First-principles data

formula  space group  case  lab value  functional  result
ScAg5  C2/m  -1% biaxial strain in the (010) plane  -  r2SCAN  a-axis length 9.247 Å; unit cell dimension b 4.095 Å; unit-cell edge length c 5.930 Å; crystal density 9.078 g cm⁻³; average nearest-neighbor distance 2.910 Å; smallest first-neighbour distance of silver 2.907 Å
C₂₄H₁₈N₆  P-1, #2  (010) in-plane biaxial strain of -1.2%  C24H18N6 (P-1): a = 6.899, b = 8.655, c = 9.67 Å (single crystal, 298 K, single-crystal X-ray diffraction, on the paper's own axes)  HSE06+D3  a-axis length 6.819 Å; unit cell dimension b 8.646 Å; unit-cell edge length c 9.355 Å; crystal density 1.378 g cm⁻³; average nearest-neighbor distance 1.153 Å; smallest first-neighbour distance of hydrogen 1.020 Å
Mo₈Ta  I4/mmm, #139  -  -  r2SCAN  a-axis length 9.506 Å; unit-cell edge length c 3.171 Å; crystal density 10.99 g cm⁻³; average nearest-neighbor distance 2.721 Å; smallest first-neighbour distance of tantalum 2.770 Å; maximum first-shell bond length around tantalum 2.770 Å
BaMnP  P4/nmm  -  -  PBEsol  a-axis length 3.772 Å; unit-cell edge length c 10.17 Å; crystal density 5.126 g cm⁻³; average nearest-neighbor distance 2.567 Å
Al₃AuNi₄  P4/mmm, #123  -  -  r2SCAN  a-axis length 3.924 Å; unit-cell edge length c 6.376 Å; crystal density 8.673 g cm⁻³; average nearest-neighbor distance 2.485 Å
AuBaP  P-6m2, #187  uniaxial strain ε = +1% along [0001]  -  r2SCAN  a-axis length 4.407 Å; unit-cell edge length c 13.85 Å; crystal density 7.811 g cm⁻³; average nearest-neighbor distance 2.839 Å; smallest first-neighbour distance of phosphorus 2.544 Å; maximum first-shell bond length around phosphorus 2.544 Å
Hf2CSe  P63/mmc  -  a = 3.42 Å (powder, 303 K, X-ray diffraction)  r2SCAN  a-axis length 3.430 Å; unit-cell edge length c 12.39 Å; crystal density 11.79 g cm⁻³; average nearest-neighbor distance 2.416 Å
C₁₂H₁₂Cl₄AuN₂  P-1, #2  at a pressure of 1.5 GPa  -  r2SCAN+D3(BJ)  a-axis length 6.470 Å; unit cell dimension b 7.293 Å; unit-cell edge length c 8.050 Å; crystal density 2.609 g cm⁻³; average nearest-neighbor distance 1.302 Å; smallest first-neighbour distance of carbon 1.077 Å